First-principles data

| formula | space group | case | method | result | expt. |
|---|---|---|---|---|---|
| RhRuSrAs$_{2}$ | I$\bar{4}$m2 | - | r2SCAN | net magnetization 0.00 μB/atom | - |
| CoMnTiSi | P4$_{2}$/mmc | - | r2SCAN | formation energy from the elements -0.55 eV per atom | - |
| TeO2 | Pnna | - | r²SCAN+D4 | average volume per atom 14.5 A^3/atom | TeO2 (P41212): volume 14.70 Å³/atom (diffraction) |
| perovskite CaRhO3 | Pnma | double counting: following, kelvin: 600 | PBEsol+DMFT at 600 K, paramagnetic | DMFT gap in the paramagnetic phase 0.0 eV; m*/m$_{DFT}$ from DMFT 1.6; γ$_{DMFT}$ per f.u. 27.7 mJ/(mol K²); largest long-lived local moment of the paramagnet along a single axis from dynamical mean-field theory 0.5 Bohr magnetons; maximum instantaneous local moment along a single axis (DMFT) 1.41 Bohr magnetons | - |
| Sn2WO5 | C2/m | - | r2SCAN | net magnetization 0.00 μB/atom | - |
| alpha-FeNaO$_{2}$ | - | - | r2SCAN | average volume per atom 10.5 A^3/atom | FeNaO2 (Pna21): volume 13.60 Å³/atom (diffraction) |
| MnFe2S4 | Fd-3m | - | r²SCAN+rVV10 | net magnetization 0.71 μB/atom | - |
| Pt$_{2}$IrHf | Cmcm | - | r2SCAN | formation energy with respect to competing phases 35 meV/atom | - |
| marcasite-type RuAs$_{2}$ | Pnnm | - | PBE | net magnetization 0.00 μB/atom | - |
| Co$_{2}$FeB$_{3}$ | Pnma | - | r2SCAN | density ρ 7.39 g/cm³; formation energy with respect to competing phases 43 meV/atom; cohesive energy (E$_{coh}$) 5.69 eV per atom; Fermi-level density of states 0.33 per eV per atom | - |
| PmBiO3 | Cm | - | r2SCAN | density ρ 7.89 g/cm³; formation energy with respect to competing phases 10 meV/atom | - |
| IrCo$_{2}$VH | P4$_{2}$/mmc | - | r2SCAN | μ0H_a (r2SCAN, self-consistent) 17.5 T; self-consistent magnetic hardness factor κ at the r2SCAN level 6.51; theoretical maximum BH product from self-consistent r2SCAN calculations 8 kJ/m³; r²SCAN-calculated μ_0M_s 0.21 T | - |
| Li$_{2}$SiSe$_{3}$ | Cmc2$_{1}$ | - | r2SCAN | formation energy from the elements -1.01 eV per atom | - |
| Zr2TiAl2Si4 | Cmcm | - | PBE | net magnetization 0.00 μB/atom | - |
| BiK$_{5}$O$_{5}$ | Cm | - | HSE06 | theoretical E$_{gap}$ 2.56 eV | - |
| Mn3TiO6 | P1 | - | r²SCAN+U | net magnetization 0.00 μB/atom | - |
| RbSbO3 | Cmmm | - | QSGW | theoretical E$_{gap}$ 3.36 eV | - |
| Cs2Se | P-3m1 | - | r²SCAN+rVV10 | average volume per atom 46.2 A^3/atom | - |
| Mn2MoO5 | I41/amd | transition: Néel | r²SCAN+U fit to orders, mean field | mean-field T_N from exchange constants fitted to magnetic orderings 81 K | - |
| Sc$_{2}$Cl$_{3}$ | C2/m | - | r²SCAN+rVV10 | net magnetization 0.00 μB/atom | - |
| BeRhB | F$\bar{4}$3m | - | r2SCAN | formation energy from the elements 0.17 eV per atom | - |
| TiCdGeO$_{5}$ | C2/c | - | r2SCAN | density ρ 5.44 g/cm³; formation energy with respect to competing phases 14 meV/atom; cohesive energy (E$_{coh}$) 5.24 eV per atom | - |
| ReCrLaO$_{6}$ | F$\bar{4}$3m | - | r2SCAN | highest magnetic moment on any atom 2.09 Bohr magnetons; J$_{s}$ 0.21 T; unsigned degree of spin polarisation at E$_{F}$ 100 %; lowest energy among non-FM spin configurations, referenced to FM 189 meV per magnetic atom | - |
| LuOF | Pca2$_{1}$ | - | HSE06 | theoretical E$_{gap}$ 6.33 eV | - |